Computed values

DFT (r2SCAN) run on As2TeSe2 in P21/c finished: K_0 = 14 GPa
DFT (r2SCAN) run on Zr3AgN in No. 221 finished: K_0 = 154 GPa
r²SCAN+rVV10 run on KHoTe2 in No. 166 finished: K_0 = 33 GPa
DFT (r2SCAN) run on Cu3Au-type NbIr3 finished: K_0 = 339 GPa
DFT (r2SCAN) run on Gd2Sn2O7 in Fd-3m finished: K_0 = 185 GPa [experiment: bulk modulus 193 GPa (polycrystal, ultrasonic resonance)]
r²SCAN+rVV10 run on Mg3MnTe4 in I-42m finished: K_0 = 40 GPa
DFT (r2SCAN) run on W23Rh48Ir in No. 6 finished: K_0 = 310 GPa
DFT (r2SCAN) run on Y2TeS in No. 160 finished: K_0 = 79 GPa
r²SCAN+U run on Ca2V3O8 in No. 12 finished: K_0 = 132 GPa
r²SCAN+rVV10 run on Dy2InTe in No. 166 finished: K_0 = 62 GPa
DFT (r2SCAN) run on La3B2N4 in No. 71 finished: K_0 = 144 GPa
DFT (r2SCAN) run on YSb3Se6 in No. 11 finished: K_0 = 23 GPa
r²SCAN+rVV10 run on K2UTeO7 in No. 14 finished: K_0 = 57 GPa
r²SCAN+rVV10 run on LiNbO3-type lithium tantalate finished: K_0 = 139 GPa [experiment: bulk modulus 124.6 GPa (single crystal, 298 K, constant E, Reuss value from measured single-crystal elastic constants)]
r²SCAN+rVV10 run on Sc7Si2Te2 in No. 44 finished: K_0 = 80 GPa
DFT (r2SCAN) run on Ni2CrSe4 in No. 74 finished: K_0 = 73 GPa
DFT (r2SCAN) run on Sr5Ga6O14 in P21/c finished: K_0 = 97 GPa
r²SCAN+rVV10 run on BaZn2(AsO4)2 in No. 14 finished: K_0 = 80 GPa
DFT (r2SCAN) run on TiSnO4 in No. 113 finished: K_0 = 219 GPa
r²SCAN+rVV10 run on perovskite LaPdO3 finished: K_0 = 180 GPa
r²SCAN+rVV10 run on Ag12Zn11In12HfSe36 in No. 1 finished: K_0 = 52 GPa
r²SCAN+rVV10 run on chromium trifluoride in No. 167 finished: K_0 = 51 GPa [experiment: bulk modulus 29.2 GPa (high-pressure neutron powder diffraction)]
DFT (r2SCAN) run on Sc3CS2 in Immm finished: K_0 = 118 GPa
DFT (r2SCAN) run on CaSc2Te4 in R-3m finished: K_0 = 24 GPa